{"formula": "tetragonal SnS2", "sg": "I-42d, No. 122", "lab value": "SnS2 (P-3m1): band gap 2.34 eV (indirect absorption edge at 5-300 K)", "xc": "r2SCAN+rVV10", "remark": "doubtful: it relaxed to a cell whose proportions differ from the given one's by over 8%", "computed band-gap energy [eV]": 2.1}
{"formula": "orthorhombic CSi2", "sg": "Imm2, No. 44", "case": "(1 0 0) face, 9.7 Å thick film", "xc": "BLYP", "remark": "doubtful: it includes the strain energy of another functional's geometry", "surface energy [J/m2]": 1.1}
{"formula": "beta-tin Si", "case": "lead on a lattice site, 1 in every 32 substituted", "xc": "MACE-MPA-0 (machine-learned potential)", "substitution energy E_sub [eV]": 1.2}
{"formula": "Li2O", "sg": "Fm-3m", "case": "(111) surface, 7.9 Å film", "xc": "DFT (PBEsol)", "E_vac − E_VBM [eV]": 4.0}